DFT results

Ta₂Nb₂C₃ [R3̄m, rhombohedral], 2 + 2 superlattice
functional: HSE06
volume per atom: 12.3 Å³/atom

Mn₁₀FeCo [Cmmm, orthorhombic], 2 + 2 superlattice
functional: MACE-MPA-0 (machine-learned potential)
volume per atom: 11.0 Å³/atom

NbCoSi [F4̄3m, cubic]
functional: PET-OMat-S (machine-learned potential)
volume per atom: 15.0 Å³/atom

Cu₅Sn [R32, rhombohedral]
functional: SevenNet-0 (machine-learned potential)
volume per atom: 13.6 Å³/atom

HgCdSTe [R3m, rhombohedral]
functional: Stillinger-Weber (force field)
volume per atom: 29.1 Å³/atom

Sr₂AlInSn₃ [Cm, monoclinic], 1 + 1 superlattice
functional: PBEsol
volume per atom: 28.1 Å³/atom

SrCaGe₂N₂ [P2₁/m, monoclinic], 2 + 2 superlattice
functional: MACE-MPA-0 (machine-learned potential)
volume per atom: 17.5 Å³/atom

Sn₃Ge₃S₂Se₂Te₂ [Pmn2₁, orthorhombic], 2 + 2 superlattice
functional: SG4
remark: doubtful: it relaxed to a cell whose proportions differ from the given one's by over 8%
volume per atom: 24.3 Å³/atom

LiNbO3-type zinc tin trioxide [R3c, rhombohedral]
functional: PBEsol
volume per atom: 11.2 Å³/atom

Ca₄CdSn₂ [R3̄m, rhombohedral]
functional: PBEsol
volume per atom: 30.3 Å³/atom

B2 PdCu
functional: PBEsol
volume per atom: 13.0 Å³/atom
observed: volume 13.34 Å³/atom (diffraction)

Hf₂Al [Cmcm, orthorhombic]
functional: HSE06
volume per atom: 20.2 Å³/atom

TaTi [P3̄m1, trigonal], 4 + 4 superlattice
functional: PBEsol
volume per atom: 17.4 Å³/atom

CuAgC₄N₆ [C2/m, monoclinic], 1 + 1 superlattice
functional: HSE06+D3
remark: doubtful: two programs disagree under rev-vdW-DF2
volume per atom: 15.0 Å³/atom

InGaAs₂ [P3m1, trigonal], 3 + 3 superlattice
functional: GFN1-xTB (tight binding)
volume per atom: 25.3 Å³/atom

HfFeZn₂Ag₂ [P4̄m2, tetragonal], 2 + 2 superlattice
functional: SevenNet-0 (machine-learned potential)
volume per atom: 16.9 Å³/atom

TaMoCr₂C₂ [Pm, monoclinic]
functional: PET-OMat-S (machine-learned potential)
volume per atom: 11.6 Å³/atom

Ba₂MoWO₈ [I4̄, tetragonal], 1 + 1 superlattice
functional: PET-OMat-S (machine-learned potential)
volume per atom: 17.6 Å³/atom

Hf2Sc4CuAu [Pmmm], 1 + 1 superlattice
functional: BEEF-vdW
volume per atom: 21.0 Å³/atom

L12 Pt₃Ga
functional: PET-MAD-S 1.6 (machine-learned potential)
volume per atom: 14.9 Å³/atom
observed: Pt3Ga (P4/mbm): volume 14.76 Å³/atom (diffraction)

Li2Cd2Ag [P4/n], 2 + 2 superlattice
functional: PBEsol
volume per atom: 17.2 Å³/atom

lead disulfide [I4/mcm, tetragonal]
functional: r²SCAN
volume per atom: 23.8 Å³/atom

Ta₄FeP [P4/mcc, tetragonal]
functional: PBEsol
volume per atom: 15.4 Å³/atom

ScAlTe2 [P-3m1], 4 + 4 superlattice
functional: r²SCAN
volume per atom: 25.9 Å³/atom